Computed values

Experimentally, unstrained PbS0.5Se0.5 (alloy, Fm-3m) has a band gap of 0.33 eV (300 K). At the GGA-PBEsol level, ordered PbS0.5Se0.5 (space group P4/nmm, tetragonal) (-2.4% uniaxial strain along [001], other dimensions held) (remark: doubtful: the gap is so narrow that the bands may be crossed or inverted) shows a calculated smallest valence-to-conduction band gap at the same k-point of 0.068 eV. According to GGA-PBEsol, half-Heusler YNiBi (-3% biaxial strain in the (001) plane) (remark: without LO-TO splitting) has a highest Γ-point phonon frequency of 206 cm^-1. According to GGA-PBE, ordered In0.5Al0.5P0.75As0.25 (space group R3m, rhombohedral) (-2.4% biaxial strain in the (0001) plane) has a cell volume per atom of 23.4 Å^3/atom. At the GGA-PBE level, PbSrZr2O6 (space group I-42m, tetragonal) shows a formation enthalpy of -2.87 eV/atom. According to SCAN, LiV2O4 (space group Fd-3m) has an average DOS within approximately ±0.4 eV of the Fermi level of 0.290 states/eV per atom, a near-EF spin polarization of 91.85 % and a maximum local spin moment of 1.408 Bohr magnetons. At the MACE-MPA-0 (machine-learned potential) level, ordered MgSnS1.5Se0.5 (space group Pm, monoclinic) (remark: without LO-TO splitting) shows a highest Γ-point phonon frequency of 240 cm^-1. At the GGA-PBEsol level, monoclinic Nb6C5 (space group C2/m, monoclinic) (+4.5% biaxial strain in the (010) plane, other dimensions held) shows an average DOS within approximately ±0.4 eV of the Fermi level of 0.367 states/eV per atom, an E(ε) − E(0) of 81.84 meV/atom and an average in-plane stress (σxx + σyy)/2 (tensile > 0) of 21.99 GPa. At the GGA-PBE level, Zn2As2O7 (space group C2/m, monoclinic) (-2.4% biaxial strain in the (010) plane) shows a CBM effective mass of 0.27 m_0. Experiment gives GeHfO4 (I41/a) a volume of 10.34 Å³/atom (diffraction). According to r²SCAN+rVV10, GeHfO4 (space group P-6m2, hexagonal) has a cell volume per atom of 25.1 Å^3/atom. At the GGA-PBE level, YPt2Ga2 (space group I4/mmm, tetragonal) shows a unit-cell parameter a of 4.145 Å, a lattice constant c of 10.76 Å, a density of 11.11 g/cc, a mean distance to the closest neighbouring atom of 2.641 Å, a shortest bond length from Y to its first coordination sphere of 3.183 Å and a maximum first-shell bond length around yttrium of 3.397 Å. According to r²SCAN, ordered Zr0.5Ti0.5Nb2N3 (space group C2, monoclinic) (+1.6% biaxial strain in the (001) plane) has an average DOS within approximately ±0.4 eV of the Fermi level of 0.374 states/eV per atom, an E(ε) − E(0) of 7.400 meV/atom and an average in-plane stress (σxx + σyy)/2 (tensile > 0) of 6.836 GPa. At the GGA-PBEsol level, a 2D slab of HfPtSe4 shows an E_vac − E_CBM of 4.91 eV. At the GGA-PBEsol level, MgZn2O3 (space group P3m1) (at 16 GPa) shows a static dielectric constant of 7.2. At the GGA-PBEsol level, Mo5Si3 (space group P63/mcm) shows an average DOS within approximately ±0.4 eV of the Fermi level of 0.824 states/eV per atom. According to MACE-MPA-0 (machine-learned potential), HfGeSi2O8 (space group P3m1, trigonal) has a cell volume per atom of 21.0 Å^3/atom. When unstrained Ti2N (I41/amd) is measured, the volume is 12.58 Å³/atom (diffraction). At the GGA-PBEsol level, delta′-Ti2N (-0.75% biaxial strain in the (001) plane) shows a cell volume per atom of 12.2 Å^3/atom. At the GGA-PBE level, Cs2AuYI6 (space group P4/mmm, tetragonal) shows a formation enthalpy of -1.26 eV/atom. In the lab, Na2MoO4 (Fd-3m) shows a refractive index of 1.714. At the r²SCAN level, α-Na2MoO4 shows a lowest optical-branch frequency at the BZ center (negative for an imaginary mode) of 121.4 cm^-1, an average ε∞ of 2.806, a zero-frequency electronic refractive index (directional average) of 1.675 and a signed birefringence (nε − nω) of 0.000. At the TPSS level, Sr3Ti2SnO9 (space group P4/mmm, tetragonal) shows a calculated energy band gap of 1.94 eV. According to GGA-PBE, KNaGeF6 (space group F-43m) (-0.5% biaxial strain in the (001) plane) has a density of 2.918 g/cc, a mean distance to the closest neighbouring atom of 2.007 Å, a shortest bond length from Na to its first coordination sphere of 2.291 Å, a maximum first-shell bond length around sodium of 2.323 Å and a perpendicular strain ε⊥ along the (001) normal of 0.321 %. According to GGA-PBE, a 2D slab of ordered SnSe0.5Te0.5 (+1% biaxial strain in its plane) (remark: doubtful: the k-points may have missed a band edge, or a crossing of bands) has a CBM effective mass of 0.11 m_0. According to GGA-PBEsol, PbNiCo2O4 (space group P2/m, monoclinic) has an average DOS within approximately ±0.2 eV of the Fermi level of 0.367 states/eV per atom. Experiment gives NbAl3 (phase not stated) a band gap of 0 eV (metallic, no gap). According to WC, D022 NbAl3 has a calculated energy band gap of 0.00 eV. At the GGA-PBE level, Ni2CuSn (space group Amm2) (+3.38% shear strain between [010] and [001]) shows an average DOS within approximately ±0.2 eV of the Fermi level of 0.626 states/eV per atom, an E(ε) − E(0) of 2.173 meV/atom and a shear stress of 1.612 GPa. At the GGA-PBE level, TiCr2Ga6 (space group C222, orthorhombic) (on the lattice of TiCr2Si6) shows a mean distance to the closest neighbouring atom of 2.446 Å and an average distance from the Ga site to the atoms in its nearest-neighbour shell of 2.685 Å. In experiments on BaTiO3 (tetragonal, P4mm), the smallest direct gap is 3.13 eV (single crystal, 298 K, from k^2 extrapolation, optical absorption edge). At the r²SCAN level, orthorhombic BaTiO3 shows a calculated smallest valence-to-conduction band gap at the same k-point of 3.253 eV. According to PBE+rVV10L, ordered W0.25Mo0.75Te2 (space group Pm, monoclinic) (+2% biaxial strain in the (001) plane) has a calculated energy band gap of 0.00 eV. When unstrained Bi2WO6 (Pca21) is measured, the volume is 13.55 Å³/atom (diffraction). At the GGA-PBEsol level, Bi2WO6 (space group Cmce, orthorhombic) (-1% uniaxial strain along [001]) shows a cell volume per atom of 13.4 Å^3/atom. At the GGA-PBEsol level, ordered Mg0.4Cd0.2Zn0.4Se (space group Imm2, orthorhombic) (remark: without LO-TO splitting) shows a highest Γ-point phonon frequency of 330 cm^-1. At the MACE-MPA-0 (machine-learned potential) level, RuCo2NiSi8 (space group R3m) (-2% uniaxial strain along [0001]) shows an E(ε) − E(0) of 2.856 meV/atom and a uniaxial stress (tension positive) of -3.425 GPa. Measurements on unstrained BeTe (zincblende, F-43m) find a band gap of 2.7 eV. At the GGA-PBEsol level, wurtzite BeTe (+1.5% uniaxial strain along [11-20]) shows a calculated energy band gap of 1.91 eV. At the GGA-PBE level, ordered Hf0.25Zr0.25Ti0.5O2 (space group P422, tetragonal) shows a unit-cell parameter a of 5.110 Å, a lattice constant c of 4.904 Å, a density of 6.399 g/cc and a mean distance to the closest neighbouring atom of 1.931 Å.